| formula | symmetry | case | functional | remark | result | experiment |
|---|---|---|---|---|---|---|
| Ba3Al2In2 | Immm | - | rVV10 | - | density of electronic states g(E) within roughly 0.2 eV on either side of the Fermi level 1.091 states/eV per atom | - |
| PtNiGeSi | P2₁ | uniaxial [100] strain of -1.5% | GGA-PBE | - | cell parameter a 4.872 Å; cell length b 4.623 Å; unit cell dimension c 5.201 Å; ρ 10.21 g/cm³; mean nearest-neighbor separation 2.422 Å; shortest Ni–X distance (X in the first shell) 2.407 Å | - |
| In₂GaSb₃S₉ | - | two-dimensional crystal | GGA-PBE | - | theoretical direct band gap 1.250 eV | - |
| W₂SeTe₃ | - | two-dimensional crystal | GGA-PBE | - | mean nearest-neighbor separation 2.647 Å; thickness d from the bottommost to the topmost atom 3.711 Å; cell parameter a 3.497 Å; cell length b 6.050 Å; average nearest-neighbor distance at the 6-coordinate W site 2.694 Å | - |
| rhombohedral nickel monosulfide | - | (0001) biaxial strain, ε = -2% | PET-MAD-S 1.6 (machine-learned potential) | - | atomic volume 13.3 Å³/atom | unstrained NiS (R3m): volume 13.96 Å³/atom (diffraction) |
| NbS2 | - | sheet, on the lattice of VS2 | GGA-PBEsol | - | vacuum work function 6.06 eV | - |
| hcp Au | P63/mmc | - | SevenNet-l3i5 (machine-learned potential) | - | atomic volume 18.2 Å³/atom | volume 17.77 Å³/atom (diffraction) |
| InAlAsSb | Ima2 | Cm-ordered | PET-OMAD-S+D3(BJ) (machine-learned potential) | - | atomic volume 27.5 Å³/atom | - |
| ZrAl₂Sn | Pmm2 | - | PET-OMat-S (machine-learned potential) | - | atomic volume 20.4 Å³/atom | - |
| Tl₃TaSe₄ (thallium tantalum selenide) | I-43m | - | GGA-PBE | - | ρ 7.044 g/cm³; mean nearest-neighbor separation 2.745 Å; cell parameter a 8.059 Å; average nearest-neighbor distance at the 4-coordinate Ta site 2.417 Å | - |
| SrMg₄Ti | P-6m2 | - | GGA-PBE | - | net magnetic moment μ 0.22 μB per atom | - |
| orthorhombic tridymite (silicon dioxide) | C222₁ | - | BKS (force field) | - | atomic volume 14.8 Å³/atom | volume 15.08 Å³/atom (diffraction) |
| Li₂ClF | P4/mmm | uniaxial [100] strain of +3% | PBE+D3(BJ) | doubtful | minimum optical phonon frequency ω_min at the Γ point (imaginary modes negative) -227.5 1/cm | - |
| SrTiNi2Bi2 | R3m | +0.8% biaxial strain in the (0001) plane | GGA-PBEsol | - | cell parameter a 4.406 Å; unit cell dimension c 23.71 Å; ρ 8.385 g/cm³; mean nearest-neighbor separation 2.570 Å; shortest Ti–X distance (X in the first shell) 2.278 Å; maximum first-shell Ti–neighbour separation r_max 2.278 Å | - |
| Ag2Nb3S6Te | Amm2 | - | PET-OMAD-S (machine-learned potential) | - | formation energy -0.91 eV/atom | - |
| elpasolite Cs2LiYCl6 | Fm-3m | +1% uniaxial strain along [110] | r²SCAN | without LO-TO splitting | highest-frequency Γ mode without LO–TO splitting 280 1/cm | - |
| Al₅P₄As | I-4 | - | GGA-PBE | - | theoretical direct band gap 1.958 eV | - |
| Pb₂HfTiO₆ | Amm2 | - | PW91 | - | atomic volume 13.8 Å³/atom | - |
| monoclinic ZrO2 | P21/c | - | rigid-ion Morse (force field) | - | atomic volume 11.8 Å³/atom | volume 11.88 Å³/atom (diffraction) |
| rock-salt cadmium(II) telluride | Fm-3m | - | PET-MAD-S 1.6 (machine-learned potential) | - | atomic volume 28.2 Å³/atom | CdTe (F-43m): volume 34.01 Å³/atom (diffraction) |
| CdCTe₂ | R3m | - | rev-vdW-DF2 | - | theoretical band gap Eg 0.00 eV | - |
| LaYO₃ (lanthanum yttriate) | P3m1 | uniaxial [0001] strain of +1.5% | GW (G₀W₀@PBE) | - | theoretical direct band gap 6.186 eV | - |
| ScCu2InO4 | C2/m | -4.5% biaxial strain in the (010) plane | LDA+U | - | theoretical direct band gap 1.697 eV | - |
| CaZn₃O₄ | Amm2 | +2% biaxial (010) strain at constant perpendicular cell length | mBJ | - | electron effective mass 0.40 m₀ | - |
| LaPd₂Ge₂ | I4/mmm | pressurized to 8 GPa | LDA | - | cell parameter a 4.217 Å; unit cell dimension c 9.863 Å; ρ 9.411 g/cm³; mean nearest-neighbor separation 2.587 Å | LaPd2Ge2 (CeAl2Ga2 type, I4/mmm) at ambient pressure: a = 4.338, c = 10.063 Å |
| Co₃O₄ (tricobalt tetraoxide) | Fd-3m | (111) biaxial strain, ε = +2.4% | PW91 | - | theoretical direct band gap 0.236 eV | - |
| Co4C2AsCl | P-6m2 | at 8 GPa | r²SCAN | - | atomic volume 10.4 Å³/atom | - |
| SnSi₄Ge₅ | Cm | uniaxial [010] strain of +1.5% | GFN1-xTB (tight binding) | - | atomic volume 24.0 Å³/atom | - |
| MgAu₂SiS₄ | Pmn2₁ | - | PET-OMat-S (machine-learned potential) | - | formation energy -0.55 eV/atom | - |
| HfWCN | P3m1 | - | GGA-PBE | - | formation energy -0.61 eV/atom | - |
| anatase iridium dioxide | - | - | GGA-PBEsol | - | formation energy -0.58 eV/atom | IrO2 (P42/mnm): formation enthalpy -58 kcal/mol (298 K) |
| LaTe2I2 | - | sheet | GGA-PBEsol | - | harmonic mean of the directional hole effective masses 2.907 m₀ | - |